Computed values

trigonal Te in P3121 by OFR2 → cell volume per atom 33.1 A^3/atom; vs measured: volume = 33.77 Å³/atom (diffraction)
LiBaB9O15 in R-3c by B3LYP → calculated direct band gap 7.59 eV
chalcopyrite ZnGeP2, geometry optimized with r2SCAN by GLLB-SC → calculated band gap Eg 1.99 eV; vs measured: band gap = 2.2 eV
α-B6O by optB86b-vdW → cell volume per atom 7.4 A^3/atom; vs measured: volume = 7.34 Å³/atom (diffraction)
eitelite Na2Mg(CO3)2 by revTPSS → rigidity modulus μ of the isotropic aggregate 37.6 GPa, isotropic modulus of elasticity E 94.6 GPa, isotropic Poisson ratio ν 0.259, elastic stiffness c11 171 GPa, elastic stiffness c12 43.3 GPa, elastic stiffness c13 25.7 GPa
B2 HfRu in Pm-3m by optB86b-vdW → heat of formation -0.79 eV atom⁻¹; vs measured: formation enthalpy = -183.6 kJ/mol (calorimetry)
rutile TiO2 by vdW-DF-cx → lattice parameter a 4.598 Å, cell parameter along the c axis 2.948 Å; vs measured: a = 4.59, c = 2.96 Å (powder, X-ray diffraction)
AlB2-type TiB2 in P6/mmm by RPBE → heat of formation -1.04 eV atom⁻¹; vs measured: formation enthalpy = -1.0109 eV/atom (298 K)
orpiment (As2S3), using the r2SCAN-rVV10 relaxed structure by r²SCAN+rVV10 with independent particles and HSE06's gap, where absorption reaches 1 per μm (remark: by direct transitions alone, 0.22 eV above the indirect gap) → calculated optical gap 2.94 eV; vs measured: band gap = 2.7 eV (monoclinic alpha (orpiment), optical absorption)
Ca3Fe2Si3O12 in Ia-3d by r²SCAN+D3 → rigidity modulus μ of the isotropic aggregate 88.8 GPa, isotropic modulus of elasticity E 224 GPa, isotropic Poisson ratio ν 0.264, elastic stiffness c11 289 GPa, elastic stiffness c12 92.8 GPa, elastic stiffness c13 92.8 GPa; vs measured: shear modulus = 90 GPa (andradite, garnet, single crystal, 298 K, 96 mol% andradite), C11 = 289 GPa (andradite, garnet, single crystal, 298 K, 96 mol% andradite), C12 = 92 GPa (andradite, garnet, single crystal, 298 K, 96 mol% andradite)
cubic CaF2 by revTPSS → lattice parameter a 5.467 Å; vs measured: a = 5.45 Å
K2Ce(PO4)2 in I41/amd by rev-vdW-DF2 → cell volume per atom 16.2 A^3/atom; vs measured: volume = 15.86 Å³/atom (diffraction)